When a neutral missing selenium atom in ZrSeTe (No. 187) (supercell of 24 atoms) is calculated with PBE+D3(BJ), the DOS near E_F (about ±0.4 eV) is 0.485 states/eV per atom.
When GeSc2SeTe3 (Imm2) is calculated with HSE06, the calculated electronic band gap is 1.0 eV.
When a freestanding sheet of antimony selenide (No. 62) (2-layer stack) is calculated with LDA, the E_vac − E_VBM is 5.1 eV. Measurements on Sb2Se3 (orthorhombic, Pbnm setting, Pnma) find an ionisation energy of 5.13 eV ((100) face, XPS valence band edge and secondary electron cut-off).
When TaSbO5 (Pm) is calculated with revPBE, the calculated largest eigenvalue gap in the neighborhood of the Fermi level is 1.343 eV and the calculated electronic gap between occupied and empty levels is 1.343 eV.
When the (110) surface of tetragonal LaC2 (I4/mmm) (11.0 Å film) is calculated with PBE, the WF is 2.3 eV.
We ran PBE on the (001) surface of LiMgN (Pnma) (5.0 Å film) and found that its WF is 2.7 eV.
When a freestanding sheet of InAlSe2 is calculated with PBEsol, the E_vac − E_VBM is 5.3 eV.
When a neutral O vacancy (next to 2 Si) in TiSi2O6 (C222) (36-atom cell) is calculated with PBEsol, the mean radial displacement of the defect's first coordination shell (positive outward) is -0.306 Å and the maximum host-atom displacement is 0.348 Å.